compound, space group, system, functional, remark, result, experiment
Ga4BP5, I-4m2, -, GFN1-xTB (tight binding), -, lowest optical phonon at the zone centre (negative if imaginary) 66.86 cm⁻¹, -
Sc3YAl2N6, #164, -, PET-OMAD-S (machine-learned potential), without LO-TO splitting, top optical phonon 676 cm-1, -
FeCo4Mn, #191, +2.4% [0001] uniaxial strain, LDA, doubtful, density of states within about 0.2 eV of the Fermi level 1.178 states/eV per atom; spin polarisation near the Fermi level -28.63 %; largest spin moment on one atom 2.555 μB, -
CaF2-type PtAl2, -, -2.4% [001] uniaxial strain, LDA, -, "density of states within about 0.2 eV of the Fermi level 0.389 states/eV per atom; mean Fermi velocity 9.915 10⁵ m/s; energy relative to the unstrained cell 3.130 meV/atom; uniaxial stress, positive in tension -2.509 GPa", -
BaSrBi2S5, Cm, -, PET-OMAD-S (machine-learned potential), -, volume 28.7 Å³/atom, -
RaInO6I, #149, -, PET-MAD-S 1.6 (machine-learned potential), -, lowest optical phonon at the zone centre (negative if imaginary) 80.33 cm⁻¹, -
BiGaO3, R-3, -, r2SCAN+D3(BJ), -, energy of formation -1.66 eV/atom, -
Li3PO4, #215, -, LDA, -, energy of formation -2.50 eV/atom, "Li3PO4 (Pmn21): formation enthalpy -2096 kJ/mol (powder, 298.15 K, evaluated thermochemical data)"
SnGe7C2, #119, (100) in-plane biaxial strain of +1%, HSE06, -, volume 19.2 Å³/atom, -
BaZnCO3F2, #176, -, r2SCAN, -, energy of formation -2.59 eV/atom, -
LaTiPt2Zn, #119, -, OFR2, -, energy of formation -0.89 eV/atom, -
GaB3As2PSb, #8, -, HSE12s, -, mean electron mass 0.30 m_e, -
Fr2RbBiH2F4, #139, -, PBEsol, -, hole mass (harmonic mean over directions) 0.711 m_e; highest zone-centre vibration of the computed cell 1241 cm⁻¹, -
W2GaP, #99, -, r2SCAN, without LO-TO splitting, top optical phonon 311 cm-1, -
ZnSi, P21/m, -, LDA, -, density of states within about 0.2 eV of the Fermi level 0.221 states/eV per atom, -
ZrPt2SSe5, #156, -, LDA, -, density of states within about 0.2 eV of the Fermi level 0.134 states/eV per atom, -
antiperovskite Mn4N, Pm-3m, at 12 GPa, HSE06, -, density of states within about 0.2 eV of the Fermi level 0.542 states/eV per atom; spin polarisation near the Fermi level -76.48 %; largest spin moment on one atom 4.122 μB, "Mn4N (Pm-3m) at ambient pressure: ordered moment 3.8 μB (for Mn, 1a site)"
ZnAsS3, #12, -, rVV10, -, bulk modulus 35 GPa, -
Sc2TiN3, Immm, on the lattice of Sc2ZrN3, PBEsol, -, "density of states within about 0.2 eV of the Fermi level 0.261 states/eV per atom; Drude plasma energy (mean over directions) 4.684 eV; resistivity times mean free path, ρλ (mean over directions) 13.78 10⁻¹⁶ Ω m²", -
PdNiSn4, #123, at a pressure of 6 GPa, r2SCAN, -, change in volume -5.654 %, -
Li7O2I3, I4/mmm, -, PBEsol, -, mean electron mass 0.86 m_e, -
CdIn2Te4, #87, -, r2SCAN, without LO-TO splitting, top optical phonon 187 cm-1, CdIn2Te4 (I-42m): highest zone-centre phonon 169 cm⁻¹ (infrared reflectivity)
Rb4AlGa3Si2Ge2, Imm2, +1.6% uniaxial strain along [001], PET-MAD-S 1.6+D3(BJ) (machine-learned potential), -, "energy relative to the unstrained cell 2.264 meV/atom; uniaxial stress, positive in tension 1.511 GPa", -
Pd5PtGe3, #38, -, PBEsol, -, energy of formation -0.56 eV/atom, -